When HgZnSSe [R3m] (-3.6% uniaxial strain parallel to [0001]) is calculated with DFT (PBE), the V/N is 25 Å3/atom.
When alpha-Cs3Sb2Cl9 [P321] (at 8 GPa) is calculated with DFT (PBEsol), the relative volume change is -23.18 %.
We ran MEAM (force field) on MnFe2 [P-3m1] (-1.5% biaxial strain in the (0001) plane) (remark: without LO-TO splitting) and found that its highest-frequency Γ mode without LO–TO splitting is 225 cm⁻¹.
We ran DFT (r2SCAN) on Tl2Cr2As2O7 [P1] and found that its net magnetization is 0.5 μ_B/atom.
When CoNiSnSi [P4mm] is calculated with PET-OMat-S (machine-learned potential), the V/N is 14 Å3/atom.
When MoW3 [Fm-3m] is calculated with DFT (PBEsol), the DOS near E_F (about ±0.2 eV) is 0.517 states/eV per atom.
When Pb5S4Te [I4/m] is calculated with rVV10, the V/N is 29 Å3/atom.
We ran MACE-MPA-0+D3(BJ) (machine-learned potential) on ZnSnO3 [P2/c] (-2% biaxial strain in the (001) plane) and found that its lowest Γ-point phonon frequency excluding acoustic modes (imaginary reported as negative) is 37.75 cm⁻¹.
When vanadyl phosphate [C2/m] is calculated with PET-OMAD-S (machine-learned potential), the V/N is 12 Å3/atom. Experiment gives VPO5 (Pnma) a volume of 11.87 Å³/atom (diffraction).
When TiSiO4 [Pmma] is calculated with SevenNet-0 (machine-learned potential), the V/N is 21 Å3/atom.
When ZnCdSi2O6 [Cm] ((010) in-plane biaxial strain of -0.75%) is calculated with DFT (PBEsol), the V/N is 10 Å3/atom.
We ran MACE-MPA-0 (machine-learned potential) on SnSi3Ge4 [Amm2] (-1.2% uniaxial strain parallel to [010]) and found that its V/N is 23 Å3/atom.
We ran DFT (PBEsol) on NiAs-type TiTe [P63/mmc] and found that its lattice parameter a is 3.602 angstrom, its c-axis length is 7.226 angstrom, its volumetric mass density is 7.179 g/cc and its average nearest-neighbour interatomic distance is 2.754 angstrom. In experiments on TiTe (P63/mmc), a = 3.83, c = 6.39 Å (NiAs type (B8)).
We ran DFT (PBEsol) on Ca3SeTe2 [P-6m2] and found that its lattice parameter a is 4.273 angstrom, its c-axis length is 11.17 angstrom, its volumetric mass density is 4.271 g/cc and its average nearest-neighbour interatomic distance is 3.071 angstrom.
When In2GaN3 [P3m1] ((0001) in-plane biaxial strain of -1.5%) is calculated with DFT (PBEsol), the V/N is 14 Å3/atom.
When CsSnClI2 [Pmmm] is calculated with revTPSS, the computed minimum direct band gap is 1.849 eV.
We ran DFT (PBE) on La4Bi2O3 [P-6m2] and found that its V/N is 26 Å3/atom.
When In3PAsSb [P3m1] is calculated with SevenNet-l3i5 (machine-learned potential), the formation enthalpy is -0.2 eV/atom.
When TaReS2Se2 [P3m1] is calculated with DFT (PBEsol), the DOS near E_F (about ±0.2 eV) is 0.778 states/eV per atom and the highest spin moment of any atom is 0.010 Bohr magnetons.
We ran MACE-MPA-0 (machine-learned potential) on PtCoGeSi [Pmn21] (remark: without LO-TO splitting) and found that its highest-frequency Γ mode without LO–TO splitting is 348 cm⁻¹.
We ran DFT (PBE) on w-boron nitride ((0001) in-plane biaxial strain of +1%) (remark: without LO-TO splitting) and found that its highest-frequency Γ mode without LO–TO splitting is 1102 cm⁻¹. Experiment gives unstrained BN (hexagonal, AA' stacking, P63/mmc) a highest zone-centre phonon of 1367 cm⁻¹ (infrared spectroscopy).
We ran DFT (r2SCAN) on CdGeSi2O7 [C2] (remark: doubtful) and found that its orientationally averaged effective hole mass (harmonic average) is 2.485 m₀.
We ran MACE-MPA-0 (machine-learned potential) on GeBiSbTe4 [I-4m2] and found that its formation enthalpy is -0.1 eV/atom.
We ran DFT (r2SCAN) on Mn2FePtZn4 [Pmmm] (+2% uniaxial strain parallel to [100]) and found that its net magnetization is 1.3 μ_B/atom.
When Cd4Hg2SeS5 [P3m1] ((11-20) in-plane biaxial strain of +3%) is calculated with PET-OMAD-S+D3(BJ) (machine-learned potential), the strain energy is 11.35 meV/atom and the avg. in-plane stress (+ = tension) is 2.530 GPa.
We ran DFT (LDA) on Sn3Si3C4Ge2 [P3m1] and found that its DOS near E_F (about ±0.4 eV) is 0.151 states/eV per atom.
When Ca3Al2N4 [C2/c] is calculated with DFT (PBE), the lattice parameter a is 10.61 angstrom, the length of lattice vector b is 8.299 angstrom, the c-axis length is 5.543 angstrom, the volumetric mass density is 3.134 g/cc, the average nearest-neighbour interatomic distance is 2.096 angstrom and the lattice angle β of the conventional cell is 92.14 °. In experiments on Ca3Al2N4 (monoclinic, first polymorph), the density is 3.097 g/cm³ (single crystal, calculated from X-ray cell).
We ran MACE-MPA-0 (machine-learned potential) on SnCuO2 [Pm] and found that its V/N is 14 Å3/atom.
When V4ZnPbC2 [P-6m2] is calculated with DFT (PBEsol) (remark: doubtful: it includes the strain energy of another functional's geometry), the formation enthalpy is -0.3 eV/atom.
We ran DFT (PBEsol) on wurtzite aluminum nitride [P63mc] and found that its electron effective mass is 0.30 m₀.
We ran HSE06@PBE on alpha-silicon nitride ((10-10) in-plane biaxial strain of -2.4%) and found that its computed bandgap energy is 5.8 eV. As measured, unstrained Si3N4 (P31c) has an optical gap of 5.6 eV (powder, diffuse reflectance edge).
We ran AM05 on lanthanum copper oxyselenide [P4/nmm] ((110) in-plane biaxial strain of -1%) and found that its V/N is 18 Å3/atom. Experiment gives unstrained LaCuOSe (P4/nmm) a volume of 18.19 Å³/atom (diffraction).